{"compound": "argutite (GeO2)", "method": "LDA", "electron effective mass [electron masses]": 0.26}
{"compound": "MgGeO2", "space_group": "Pm", "method": "LDA", "electron effective mass [electron masses]": 0.38}
{"compound": "Cd7S6Se", "space_group": "R3m", "system": "-0.5% biaxial strain in the (0001) plane", "method": "PBE", "electron effective mass [electron masses]": 0.10}
{"compound": "GeSiO4", "space_group": "P21", "system": "-0.8% uniaxial strain along [001]", "method": "PBEsol", "electron effective mass [electron masses]": 0.56}
{"compound": "ordered W0.5Mo0.5S1.5Se0.5", "system": "isolated sheet", "method": "LDA", "electron effective mass [electron masses]": 0.40}
{"compound": "Ge3Sc2Se3Te3", "space_group": "C2/m", "system": "at 0.5 GPa", "method": "PBE", "remark": "doubtful: the gap is so narrow that the bands may be inverted", "electron effective mass [electron masses]": 0.58}
{"compound": "GaB3N2P2", "space_group": "Pmm2", "system": "at 2 GPa", "method": "GLLB-SC", "electron effective mass [electron masses]": 0.48}
{"compound": "CdSnGe2O7", "space_group": "C2", "method": "r2SCAN", "electron effective mass [electron masses]": 0.27}
{"compound": "B5NP4", "space_group": "Cm", "system": "-1% uniaxial strain along [010]", "method": "PBEsol", "electron effective mass [electron masses]": 0.38}
{"compound": "ordered Cd0.25Zn0.75O", "space_group": "C2/m", "method": "LDA", "electron effective mass [electron masses]": 0.18}
{"compound": "willemite-II Si3N4", "space_group": "I-43d", "system": "+1.5% uniaxial strain along [111]", "measured": "Si3N4 (amorphous): electron mass 0.5 m_e (film, approximate value)", "method": "PBEsol", "remark": "doubtful: the k-points may have missed a band edge, or a crossing of bands", "electron effective mass [electron masses]": 0.82}
{"compound": "Sr2HfTiO6", "space_group": "Amm2", "system": "+2.4% uniaxial strain along [100], other dimensions held", "method": "r2SCAN", "electron effective mass [electron masses]": 2.40}
{"compound": "BaTiO2S", "space_group": "Pm", "system": "-2.4% uniaxial strain along [010], other dimensions held", "method": "PBEsol", "remark": "doubtful", "electron effective mass [electron masses]": 1.05}
{"compound": "α-Ga2O3", "space_group": "R-3c", "system": "+1.6% biaxial strain in the (0001) plane", "measured": "Ga2O3 (alpha (corundum, rhombohedral), R-3c): electron mass 0.316 m_e (film, along c, infrared ellipsometry)", "method": "PBEsol", "electron effective mass [electron masses]": 0.21}
{"compound": "Zn3GeO4", "space_group": "R3m", "method": "rev-vdW-DF2", "remark": "doubtful: the gap is so narrow that the bands may be inverted", "electron effective mass [electron masses]": 0.17}
{"compound": "ordered ZnS0.2Te0.8", "space_group": "R3m", "method": "r2SCAN", "electron effective mass [electron masses]": 0.17}
{"compound": "AlBN2", "space_group": "Pmc21", "system": "+3% uniaxial strain along [100], other dimensions held", "method": "r2SCAN", "remark": "doubtful", "electron effective mass [electron masses]": 0.46}
{"compound": "AlB2N3", "space_group": "Cmc2_1", "method": "PBE", "electron effective mass [electron masses]": 0.88}
{"compound": "barium strontium tungsten oxide Ba2SrWO6", "space_group": "R-3", "method": "r2SCAN", "electron effective mass [electron masses]": 0.85}
{"compound": "gallium tantalum oxide GaTaO4", "space_group": "C2", "method": "TPSS", "electron effective mass [electron masses]": 1.02}
{"compound": "AgHgBiS3", "space_group": "Cc", "method": "r2SCAN", "remark": "doubtful", "electron effective mass [electron masses]": 0.64}
{"compound": "ordered Sn0.2Si0.8C", "space_group": "R3m", "system": "+1.5% shear strain between [1-100] and [0001]", "method": "PBE", "electron effective mass [electron masses]": 0.39}
{"compound": "RbSO2F", "space_group": "P2_1/m", "system": "+1% biaxial strain in the (001) plane", "method": "PBEsol", "remark": "doubtful", "electron effective mass [electron masses]": 1.86}
{"compound": "indium aluminum oxide InAlO3", "space_group": "R32", "method": "PBEsol", "electron effective mass [electron masses]": 0.26}
{"compound": "scandium indium oxide ScIn3O6", "space_group": "R3", "system": "+2% uniaxial strain along [11-20]", "method": "PBEsol", "electron effective mass [electron masses]": 0.27}
{"compound": "ordered W0.5Mo0.5S2", "system": "isolated sheet, -1% biaxial strain in its plane", "method": "r2SCAN", "electron effective mass [electron masses]": 0.41}
{"compound": "ordered Cd0.5Hg0.5S", "space_group": "Cm", "system": "+1% uniaxial strain along [100], other dimensions held", "method": "r2SCAN", "electron effective mass [electron masses]": 0.08}
{"compound": "Li2TaNbO6", "space_group": "Fm-3m", "system": "at 7.5 GPa", "method": "r2SCAN", "remark": "doubtful", "electron effective mass [electron masses]": 0.42}
{"compound": "ordered Zr0.25Ti0.75O2", "space_group": "Cm", "method": "GFN1-xTB (tight binding)", "remark": "doubtful", "electron effective mass [electron masses]": 3.05}
{"compound": "tetragonal SrTiO3", "space_group": "I4/mcm", "system": "+3% uniaxial strain along [001]", "measured": "unstrained SrTiO3 (I4/mcm): electron mass 1.5 m_e (single crystal, quantum oscillations)", "method": "PBEsol", "electron effective mass [electron masses]": 0.65}
{"compound": "WSeTe", "space_group": "P6_3mc", "system": "+2% uniaxial strain along [11-20]", "method": "LDA", "remark": "doubtful", "electron effective mass [electron masses]": 0.44}
{"compound": "silver bromide AgBr", "space_group": "Fm-3m", "system": "on the lattice of AgCl", "measured": "unstrained AgBr (Fm-3m): electron mass 0.3 m_e (polaron mass, low magnetic field, approximate, cyclotron resonance)", "method": "PBE", "electron effective mass [electron masses]": 0.19}